* α-B (space group R-3m), +3% uniaxial strain along [1-100], other dimensions held: GGA-PBEsol calculated VBM–CBM gap 1.45 eV; vs experiment: unstrained B (phase not stated): band gap = 1.53 eV (298 K)
* TaVCN (space group P31m): GGA-PBE calculated VBM–CBM gap 0.00 eV
* cubic perovskite PbTiO₃, Pmmm prior to relaxation: MS2 calculated VBM–CBM gap 1.84 eV
* ordered NbSe₁.₅S₀.₅, 2D slab, biaxial strain ε_∥ = +0.75%: r²SCAN calculated VBM–CBM gap 0.00 eV
* tetragonal CsAlF₄ (space group I-4m2): HSE06@PBE calculated VBM–CBM gap 9.01 eV
* orthorhombic W₃MoSe₆Te₂ (space group Pmm2): PBE0 calculated VBM–CBM gap 1.92 eV
* rhombohedral SrGeO₃ (space group R32): GGA-PBE calculated VBM–CBM gap 1.36 eV; vs experiment: SrGeO3 (cubic perovskite, Pm-3m): band gap = 2.7 eV
* gamma-Ag₅Zn₈: GGA-PBEsol calculated VBM–CBM gap 0.00 eV; vs experiment: band gap = 0 eV (metallic, no gap)
* orthorhombic PdSi: GGA-PBEsol calculated VBM–CBM gap 0.00 eV; vs experiment: band gap = 0 eV (B31, a metal, no gap)
* tetragonal BaTiO₃: PBE0 calculated VBM–CBM gap 4.03 eV; vs experiment: band gap = 3.3 eV (n-type)
* monoclinic Os₃NiSb₃As₅ (space group Pm), ε_biax = -3% in the (001) plane: GGA-PBE calculated VBM–CBM gap 0.00 eV
* trigonal ordered ZnS₀.₅Se₀.₅ (space group P3m1): GW (G₀W₀@PBEsol) calculated VBM–CBM gap 2.62 eV
* 3C-GaP: LDA (VWN) calculated VBM–CBM gap 1.36 eV; vs experiment: band gap = 2.24 eV (300 K)
* trigonal ordered GaSe₀.₅S₀.₅ (space group P3m1), P3m1 ordering, 0% unlike pairs: PBE+D4 calculated VBM–CBM gap 1.05 eV
* rhombohedral K₄CuP₂ (space group R-3m): PBEsol+D3 calculated VBM–CBM gap 0.00 eV
* orthorhombic Mg₅CdO₆ (space group Cmmm), at 5 gigapascals: r²SCAN calculated VBM–CBM gap 2.44 eV